Simulation summary

With G₀W₀@r2SCAN, we obtain for CsScI4 (I-4, tetragonal) (start: r²SCAN) a least direct gap by G0W0 from r2SCAN of 5.38 eV and an excess of the least direct gap over the band gap by G0W0 from r2SCAN of 0.16 eV.
Calculations on ordered In0.5Al0.5Sb (R3m, rhombohedral) (start: r²SCAN) with G₀W₀@r2SCAN yield a least direct gap by G0W0 from r2SCAN of 1.30 eV and an excess of the least direct gap over the band gap by G0W0 from r2SCAN of 0.00 eV.
With G₀W₀@r2SCAN, we obtain for RbCuO2 (Cmcm) (start: r²SCAN) a least direct gap by G0W0 from r2SCAN of 3.67 eV and an excess of the least direct gap over the band gap by G0W0 from r2SCAN of 0.39 eV.
Calculations on HgAsS3 (P-1, triclinic) (start: r²SCAN) with G₀W₀@r2SCAN yield a least direct gap by G0W0 from r2SCAN of 2.75 eV and an excess of the least direct gap over the band gap by G0W0 from r2SCAN of 0.38 eV.
Calculations on Cs2NbO3F (Cm, monoclinic) with G₀W₀@r2SCAN yield a least direct gap by G0W0 from r2SCAN of 5.41 eV and an excess of the least direct gap over the band gap by G0W0 from r2SCAN of 1.00 eV.
Calculations on HgCdSiTe4 (I-4, tetragonal) with G₀W₀@r2SCAN yield a least direct gap by G0W0 from r2SCAN of 2.14 eV and an excess of the least direct gap over the band gap by G0W0 from r2SCAN of 0.00 eV.
With G₀W₀@r2SCAN, we obtain for LiTaOF4 (C2, monoclinic) a least direct gap by G0W0 from r2SCAN of 7.86 eV and an excess of the least direct gap over the band gap by G0W0 from r2SCAN of 0.01 eV.
Calculations on HgMo3Te2Se4 (P-6m2, hexagonal) (start: r²SCAN) with G₀W₀@r2SCAN yield a least direct gap by G0W0 from r2SCAN of 1.57 eV and an excess of the least direct gap over the band gap by G0W0 from r2SCAN of 0.62 eV.
With G₀W₀@r2SCAN, we obtain for FePS (P21/c) (start: r²SCAN) a least direct gap by G0W0 from r2SCAN of 1.31 eV and an excess of the least direct gap over the band gap by G0W0 from r2SCAN of 0.11 eV.
With G₀W₀@r2SCAN, we obtain for Hg2SnS4 (I-4, tetragonal) a least direct gap by G0W0 from r2SCAN of 1.79 eV and an excess of the least direct gap over the band gap by G0W0 from r2SCAN of 0.00 eV.
Calculations on Ga4GeSiTe2 (I-4) (start: r²SCAN) with G₀W₀@r2SCAN yield a least direct gap by G0W0 from r2SCAN of 1.44 eV and an excess of the least direct gap over the band gap by G0W0 from r2SCAN of 0.03 eV.
Calculations on defect chalcopyrite cadmium gallium selenide (I-4, tetragonal) with G₀W₀@r2SCAN yield a least direct gap by G0W0 from r2SCAN of 2.79 eV and an excess of the least direct gap over the band gap by G0W0 from r2SCAN of 0.00 eV. Experiment gives CdGa2Se4 (I-4) a smallest direct gap of 2.32 eV (thiogallate, 300 K, allowed transition, optical).
Calculations on lithium zinc vanadate (LiZnVO4) (P21, monoclinic) with G₀W₀@r2SCAN yield a least direct gap by G0W0 from r2SCAN of 5.98 eV and an excess of the least direct gap over the band gap by G0W0 from r2SCAN of 0.11 eV.
Calculations on YZnPS (P3m1, trigonal) with G₀W₀@r2SCAN yield a least direct gap by G0W0 from r2SCAN of 2.89 eV and an excess of the least direct gap over the band gap by G0W0 from r2SCAN of 0.91 eV.
With G₀W₀@r2SCAN, we obtain for SnGeF4 (P21) (start: r²SCAN) a least direct gap by G0W0 from r2SCAN of 6.18 eV and an excess of the least direct gap over the band gap by G0W0 from r2SCAN of 0.00 eV.
With G₀W₀@r2SCAN, we obtain for tantalum borate (TaBO4) (I41/amd, tetragonal) a least direct gap by G0W0 from r2SCAN of 5.66 eV and an excess of the least direct gap over the band gap by G0W0 from r2SCAN of 0.04 eV.
Calculations on beta-scandium oxyhydroxide with G₀W₀@r2SCAN yield a least direct gap by G0W0 from r2SCAN of 7.46 eV and an excess of the least direct gap over the band gap by G0W0 from r2SCAN of 0.17 eV.
With G₀W₀@r2SCAN, we obtain for KNbO2 (P63/mmc) (start: r²SCAN) a least direct gap by G0W0 from r2SCAN of 2.28 eV and an excess of the least direct gap over the band gap by G0W0 from r2SCAN of 0.36 eV.
Calculations on calcium chlorite (Ca(ClO2)2) (C2, monoclinic) with G₀W₀@r2SCAN yield a least direct gap by G0W0 from r2SCAN of 4.99 eV and an excess of the least direct gap over the band gap by G0W0 from r2SCAN of 0.12 eV.
With G₀W₀@r2SCAN, we obtain for cubic sodium thioantimonate a least direct gap by G0W0 from r2SCAN of 3.89 eV and an excess of the least direct gap over the band gap by G0W0 from r2SCAN of 0.06 eV.
With G₀W₀@r2SCAN, we obtain for Ba2NiTiO5 (P4/mmm) (start: r²SCAN) a least direct gap by G0W0 from r2SCAN of 2.05 eV and an excess of the least direct gap over the band gap by G0W0 from r2SCAN of 0.00 eV.
Calculations on LaTeCl (P4/nmm) (start: r²SCAN) with G₀W₀@r2SCAN yield a least direct gap by G0W0 from r2SCAN of 1.62 eV and an excess of the least direct gap over the band gap by G0W0 from r2SCAN of 0.00 eV.
Calculations on Na3AsS4 (Pmn21) (start: r²SCAN) with G₀W₀@r2SCAN yield a least direct gap by G0W0 from r2SCAN of 4.62 eV and an excess of the least direct gap over the band gap by G0W0 from r2SCAN of 0.03 eV.
With G₀W₀@r2SCAN, we obtain for matlockite-type barium fluorobromide (P4/nmm, tetragonal) a least direct gap by G0W0 from r2SCAN of 7.78 eV and an excess of the least direct gap over the band gap by G0W0 from r2SCAN of 0.00 eV. In the lab, it shows a band gap of 8.3 eV (excitation spectrum threshold).
Calculations on CaRh2O4 (Pmmn, orthorhombic) with G₀W₀@r2SCAN yield a least direct gap by G0W0 from r2SCAN of 2.75 eV and an excess of the least direct gap over the band gap by G0W0 from r2SCAN of 0.06 eV.
With G₀W₀@r2SCAN, we obtain for KP7 (P21/m, monoclinic) (start: r²SCAN) a least direct gap by G0W0 from r2SCAN of 2.60 eV and an excess of the least direct gap over the band gap by G0W0 from r2SCAN of 0.04 eV.
With G₀W₀@r2SCAN, we obtain for SrMgH4 (Cmc21) a least direct gap by G0W0 from r2SCAN of 5.51 eV and an excess of the least direct gap over the band gap by G0W0 from r2SCAN of 0.56 eV.
With G₀W₀@r2SCAN, we obtain for K3B6O10Cl (R3m) (start: r²SCAN) a least direct gap by G0W0 from r2SCAN of 9.01 eV and an excess of the least direct gap over the band gap by G0W0 from r2SCAN of 0.06 eV.
Calculations on r-boron nitride with G₀W₀@r2SCAN yield a least direct gap by G0W0 from r2SCAN of 6.99 eV and an excess of the least direct gap over the band gap by G0W0 from r2SCAN of 0.57 eV. Experiment gives BN (hexagonal (h-BN), P63/mmc) a smallest direct gap of 6.4 eV (film, 300 K, photocurrent spectroscopy).
Calculations on RhPS (R3) with G₀W₀@r2SCAN yield a least direct gap by G0W0 from r2SCAN of 2.42 eV and an excess of the least direct gap over the band gap by G0W0 from r2SCAN of 0.26 eV.
With G₀W₀@r2SCAN, we obtain for KCd(NO2)3 (R3, rhombohedral) a least direct gap by G0W0 from r2SCAN of 5.65 eV and an excess of the least direct gap over the band gap by G0W0 from r2SCAN of 0.01 eV.
With G₀W₀@r2SCAN, we obtain for Na2GeO3 (Cmc21) a least direct gap by G0W0 from r2SCAN of 6.50 eV and an excess of the least direct gap over the band gap by G0W0 from r2SCAN of 0.25 eV.